Computed values

* tetragonal Ti2Nb2WRu3 (P4/mmm): DFT-LDA density of electronic states g(E) within roughly 0.4 eV on either side of the Fermi level 0.877 states/eV per atom
* cubic MnCo2In (Fm-3m): DFT (PBEsol) bulk modulus B 181 GPa
* monoclinic SiF4 (silicon(IV) fluoride) (C2/c): r²SCAN+D3(BJ) (remark: doubtful) unit-cell parameter a 8.800 Å, unit-cell edge length b 4.237 Å, c-axis length 8.171 Å
* rhombohedral Ba2Ir3Pt (R-3m): r2SCAN meta-GGA volume 20.5 Å^3/atom
* triclinic C3F6 (P-1): HSE06+D3(BJ) theoretical minimum direct energy gap 6.814 eV
* orthorhombic Sr3Ru2FeO9 (Cmcm): PBE+U unit-cell parameter a 5.644 Å, unit-cell edge length b 9.767 Å, c-axis length 13.84 Å
* rhombohedral Hf3Fe4Ga (R-3m): MACE-MPA-0 (machine-learned potential) lowest zone-centre optic mode frequency (negative when imaginary) 99.53 cm-1
* trigonal LaBiO3 (P-3m1): MACE-MPA-0 (machine-learned potential) elastic modulus C11 173.2 GPa, elastic modulus C12 129.6 GPa, elastic modulus C13 81.35 GPa, elastic modulus C33 145.7 GPa, elastic modulus C44 -4.90 GPa
* PtPdSi2 (P21/m), -2% biaxial strain in the (100) plane: r2SCAN meta-GGA volume 14.7 Å^3/atom
* rutile VO2 (P42/mnm), -1.5% uniaxial strain along [110]: DFT-LDA density of electronic states g(E) within roughly 0.2 eV on either side of the Fermi level 0.562 states/eV per atom, spin polarization near EF 77.16 %, largest local magnetic moment (spin contribution) 0.969 μB
* hcp aluminium (P6_3/mmc), at a pressure of 5 GPa: EAM (force field) enthalpy relative to the bcc phase -16.31 meV per atom
* tetragonal Ta6WMo (I4/mmm), -0.5% (110) biaxial strain: DFT (PBEsol) volume 17.0 Å^3/atom
* monoclinic Mn3FeGe2F12 (C2), keeping the Mn3FeSn2F12 lattice: PBE0 theoretical energy band gap 4.73 eV
* trigonal CsLiHgF6 (P-31m): PET-MAD-S 1.6 (machine-learned potential) volume 18.1 Å^3/atom
* rhombohedral SrCa2Cu9 (R-3m): r2SCAN meta-GGA (remark: doubtful: the average over energy may be far from the value at the Fermi level itself, and can even change the other way) density of electronic states g(E) within roughly 0.4 eV on either side of the Fermi level 0.425 states/eV per atom
* orthorhombic Ba3SrV2O8 (Amm2): DFT (PBEsol) formation energy -2.83 eV/atom
* hexagonal Ti3ZrBi2P2 (P-6m2), at a pressure of 2.5 GPa: HSE06 hybrid DFT theoretical energy band gap 0.00 eV
* NdNi4Cu (Cmmm), +1.5% biaxial strain in the (001) plane: DFT (PBEsol) (remark: doubtful: the run may have ended in a false, metastable or unconverged electronic or spin state) density of electronic states g(E) within roughly 0.2 eV on either side of the Fermi level 2.781 states/eV per atom, spin polarization near EF 80.35 %, strain energy 12.74 meV per atom
* orthorhombic GaB2N2Sb (Fmm2): r²SCAN+rVV10 density of electronic states g(E) within roughly 0.2 eV on either side of the Fermi level 0.181 states/eV per atom
* Mg2Al2S3Te2 (P-3m1): rev-vdW-DF2 lowest zone-centre optic mode frequency (negative when imaginary) 31.90 cm-1
* Hf4CoNi3Si4 (Pmm2): vdW-DF-C09 theoretical energy band gap 0.00 eV
* hexagonal V3CoN2 (P6_3/mmc): DFT (PBEsol) volume 9.7 Å^3/atom
* Cs2RbRuF6 (I4/m): v2-sregTM density of electronic states g(E) within roughly 0.2 eV on either side of the Fermi level 0.820 states/eV per atom, spin polarization near EF -100 %, largest local magnetic moment (spin contribution) 0.821 μB
* tetragonal perovskite barium metatitanate, -2.4% uniaxial strain parallel to [110]: DFT-LDA volume 12.3 Å^3/atom [expt.: unstrained BaTiO3 (P4mm): volume = 12.85 Å³/atom (diffraction)]
* rhombohedral Sn6H12N3OP (R3m): HSE06+D3 theoretical energy band gap 3.35 eV
* trigonal Y9Al3SO2 (P-3m1), +0.75% uniaxial strain parallel to [0001]: r2SCAN meta-GGA density of electronic states g(E) within roughly 0.4 eV on either side of the Fermi level 0.621 states/eV per atom, strain energy 0.444 meV per atom, uniaxial stress (tension positive) 0.770 GPa
* W (Fd-3m), +0.75% biaxial strain in the (001) plane: r2SCAN meta-GGA density of electronic states g(E) within roughly 0.2 eV on either side of the Fermi level 1.351 states/eV per atom, strain energy 0.700 meV per atom, mean in-plane stress (negative in compression) 1.068 GPa
* Pd3Cu7 (C2/m): MEAM (force field) bulk modulus B 162 GPa
* monoclinic Cu4ZnCdSn2S8 (C2), ε_biax = +2% in the (001) plane, all other strains zero: r2SCAN meta-GGA strain energy 7.813 meV per atom, mean in-plane stress (negative in compression) 3.104 GPa
* Mg2Ge2BiSb3 (C2): HSE06 hybrid DFT mean distance between the bismuth site and the 4 closest atoms 2.812 Å
* 1T-platinum(IV) selenide (P-3m1): vdW-DF2 (remark: doubtful: it includes the strain energy of another functional's geometry) energy relative to the P21/c phase -112.9 meV per atom
* MgGeZn4O6 (P3): HSE06 hybrid DFT theoretical minimum direct energy gap 3.076 eV